Computed values

## Ga<sub>3</sub>S [R-3m]
r²SCAN+rVV10 results
volume: 18.0 Å3/atom

## aluminium monoselenide [R3m]
HSE06+D3 results
volume: 23.9 Å3/atom

## double perovskite Sr<sub>2</sub>ZnUO<sub>6</sub>
r2SCAN results
volume: 13.8 Å3/atom

## Pd5B2 [C2/c]
r2SCAN results
volume: 12.4 Å3/atom
expt.: volume 12.29 Å³/atom (diffraction)

## MnFe8 [R-3]
r2SCAN results
volume: 12.1 Å3/atom

## HgGa<sub>4</sub>As<sub>4</sub>S [R3m]
r2SCAN results
volume: 23.3 Å3/atom

## Cs2Cd3Te4 [Ibam]
r²SCAN+rVV10 results
volume: 37.9 Å3/atom
expt.: volume 37.08 Å³/atom (diffraction)

## Ta<sub>2</sub>AlC MAX phase
r2SCAN results
volume: 14.3 Å3/atom

## La<sub>5</sub>Pt<sub>2</sub>Al<sub>3</sub> [Cmcm]
r2SCAN results
volume: 27.2 Å3/atom

## Pb4Bi [R-3m]
r2SCAN results
volume: 31.4 Å3/atom

## stannite CuZn<sub>2</sub>InSe<sub>4</sub>
r²SCAN+rVV10 results
volume: 23.3 Å3/atom

## Bi4Si3O12 [I-43d]
r²SCAN+rVV10 results
volume: 14.1 Å3/atom
expt.: volume 14.32 Å³/atom (diffraction)

## Co<sub>2</sub>PdTe<sub>6</sub> [P-31m]
r²SCAN+rVV10 results
volume: 23.1 Å3/atom

## CaCrF<sub>6</sub> [R-3]
r²SCAN+U results
volume: 14.3 Å3/atom
expt.: volume 14.54 Å³/atom (diffraction)

## AgCd<sub>2</sub>InS<sub>4</sub> [Cm]
r²SCAN+rVV10 results
volume: 24.6 Å3/atom

## ErFeC<sub>2</sub> [Amm2]
r2SCAN results
volume: 11.9 Å3/atom